Calculated properties

Q: What does r2SCAN+rVV10 give for Rb₃Sb₂Br₉ in #164?
A: The computed lowest direct bandgap is 1.96 eV.
When it is measured, the optical gap is 2.48 eV.

Task: estimate the r2SCAN meta-GGA result for CaIrO3-type NaOsO₃.
Answer: computed lowest direct bandgap 0.29 eV
Experiment gives NaOsO3 (Pnma) a band gap of 0.1 eV (extrapolated to 0 K, by optical conductivity).

Task: estimate the HSE06 hybrid DFT result for Ba₂SrO₃ in #71.
Answer: computed lowest direct bandgap 3.50 eV

Task: estimate the HSE06+D3 result for AgHgNO₃ in #11.
Answer: computed lowest direct bandgap 2.56 eV, crystallographic density Dx 6.35 g cm⁻³ and energy above the lowest-energy combination of other phases 117 meV/atom

Task: estimate the HSE06 hybrid DFT result for KAlF₄ in #127.
Answer: computed lowest direct bandgap 9.57 eV

Q: What does r2SCAN meta-GGA give for BaCdBiF in #129?
A: The computed lowest direct bandgap is 0.49 eV.

Task: estimate the HSE06 hybrid DFT result for LiRaBr₃ in #167.
Answer: computed lowest direct bandgap 4.96 eV

Q: What does r2SCAN+rVV10 give for Tl₃AsO₄ in #173?
A: The computed lowest direct bandgap is 2.96 eV.